Compound  Space group  Case  experiment  Method  Remark  Result
ordered Sn0.75Si0.25C  P-43m  V_C^0 defect, 32-atom supercell  -  PBE+D3  doubtful: the moment doesn't fit the electron count, so bands are partly filled on this k-mesh  calculated widest gap near the Fermi level 0.788 eV; calculated gap between filled and empty levels 0.000 eV
FeB-type LaSi  -  As_Si defect, substituted fraction x = 1/16  -  r2SCAN+SOC  -  density of states within about 0.4 eV of the Fermi level 0.729 states/eV per atom
LaAgMg2  Fm-3m  -  -  PBE  -  volume 24.1 Å³ per atom
cristobalite-type GeO2 (001)  P41212  7.3 Å thin film  bulk GeO2 (rutile, P42/mnm): band gap 4.6 eV (single crystal, spectroscopic ellipsometry)  LDA  -  calculated band gap 2.40 eV
LuYSe2F2  R-3m  -  -  PET-MAD-S 1.6 (machine-learned potential)  -  bulk modulus 73 GPa
Si8C7Ge  Pm  B_C defect (site 7 of 7), 14.3% B doping  -  PBE  doubtful  density of states within about 0.4 eV of the Fermi level 0.052 states/eV per atom
Si3Ge2Sn  P3m1  H_i^0 defect, 24-atom supercell  -  PBE  doubtful  net spin moment of the cell 0.221 μB; largest spin moment on one atom 0.048 μB
ordered Mg0.5Cd0.5S0.5Se0.5 (11-20)  P3m1  8.3 Å thin film  -  revPBE  -  ionization potential 6.16 eV
Cd2As2O7  -  (110) surface slab, ~11 Å thick, outermost O replaced by S  -  PBE0@PBE  -  calculated band gap 3.99 eV
NbN  -  (10-10) surface slab, ≈10-Å-thick layer  -  HSE06  -  calculated band gap 0.00 eV
ScTlS2  P63/mmc  Hg substituting for Tl, 1 in 8  undoped ScTlS2 (P63/mmc): band gap 1.51 eV (optical)  rev-vdW-DF2  -  calculated widest gap near the Fermi level 0.747 eV; calculated gap between filled and empty levels 0.000 eV
Ta2Y3La3O14  Pm  -  -  SevenNet-0 (machine-learned potential)  -  volume 14.4 Å³ per atom
SnHfSe2Te2  P2/m  -  -  r2SCAN  -  density of states within about 0.2 eV of the Fermi level 0.353 states/eV per atom
ordered TiNiGe0.5Si0.5  Pmn21  -  -  PBE  -  volume 13.6 Å³ per atom
ordered In0.5Ga0.5P0.5As0.5 (010)  Cm  10.2 Å thin film  -  PBEsol  -  ionization potential 5.08 eV
ordered Cd0.75Zn0.25Se0.5Te0.5 (010)  Cm  4.4 Å thin film  -  PBE  -  ionization potential 5.58 eV